First-principles data

SnCdS2 in C2/m, no. 12, +2.4% biaxial strain parallel to (001), zero out-of-plane strain / DFT-PBEsol / min. optical phonon freq. at Γ (imag. as negative) 29.73 cm-1
ordered La3Zn2Al0.5In0.5 in I4/mmm, no. 139 / OFR2 (remark: doubtful: it includes the strain energy of another functional's geometry) / E_form -0.36 eV per atom
Nb2ZrSi2 in P4/mbm, no. 127 / DFT-PBEsol / bulk elastic modulus 183 GPa
zinc-blende aluminum nitride, ε_biax = -1.5% in the (001) plane / MEAM (force field) / energy difference ΔE with respect to the unstrained lattice 2.992 meV/atom / half-trace of the in-plane stress tensor (compression negative) -3.184 GPa
ordered Cs0.5Na0.5I in P4/nmm, no. 129 / PET-MAD-S 1.6 (machine-learned potential) (remark: doubtful: the cell is unstable against strain in DFT) / elastic stiffness constant C11 -9.14 GPa / elastic stiffness constant C12 37.74 GPa / elastic stiffness constant C13 2.57 GPa / elastic stiffness constant C33 18.34 GPa / elastic stiffness constant C44 2.16 GPa
Ag2KPTe4 in I-42m, no. 121 / DFT-HSE06 / V/N 32.9 Å³ per atom
ordered MgSe0.5Te0.5 in R-3m, no. 166, ε_biax = -1.6% in the (0001) plane / PBEsol on HSE06 bands with spin–orbit coupling / directionally averaged electron mobility at 300 K 192.5 cm2/V·s / μ_n (∥ strain plane, avg., 300 K) 191.7 cm2/V·s / out-of-plane component of the electron mobility μ_n under in-plane strain (300 K) 194.1 cm2/V·s / hole mobility at 300 K averaged over x, y and z 69.56 cm2/V·s / average μ_h in the strain plane at 300 K 100.6 cm2/V·s / out-of-plane hole mobility at 300 K (normal to the strain plane) 7.581 cm2/V·s
fluorite-type LuH2 in Fm-3m, +3% shear strain between [001] and [110] / DFT-r2SCAN (remark: without LO-TO splitting) / maximum zone-center phonon frequency (no LO-TO splitting) 1231 cm-1; vs experiment: unstrained LuH2 (Fm-3m): highest zone-centre phonon 1200 cm⁻¹ (powder, Raman spectroscopy)
ScCd2 in P6/mmm, on the lattice of YCd2 / DFT-PBEsol / average nearest-neighbour interatomic distance 2.962 Å / Sc-site bond length averaged over the 14 nearest neighbours 3.310 Å
HgSrKSb in F-43m, no. 216 / DFT-PBEsol (remark: doubtful) / m_e* 0.19 m_e
PbSb2O6-type calcium metaantimonate, ε_biax = -3% in the (0001) plane / mBJ (remark: doubtful) / hole effective mass m_h* harmonically averaged over directions 5.162 m_e
CaAs2O6 in P-31m, no. 162 / DFT-PBEsol / average ε_∞ 3.632 / mean long-wavelength refractive index 1.906 / signed birefringence (n_ε − n_ω) -0.195; vs experiment: refractive index 1.629 (at 589 nm, least principal value)
ScYSi in P4/nmm, no. 129 / DFT-r2SCAN / D_calc 3.921 g/cm3 / average nearest-neighbour interatomic distance 2.943 Å / unit-cell edge length a 4.200 Å / length of lattice vector c 7.776 Å / Si-site bond length averaged over the 9 nearest neighbours 2.985 Å
Al2Mn5 in R-3m, no. 166 / DFT-HSE06 (remark: doubtful) / V/N 16.2 Å³ per atom
selenium dioxide in C2/c, no. 15 / optPBE-vdW / V/N 16.0 Å³ per atom; vs experiment: SeO2 (P42/mbc): volume 14.75 Å³/atom (286 K, diffraction)
Zr2Hf2N3 in I4/mmm, no. 139 / DFT-r2SCAN / V/N 13.6 Å³ per atom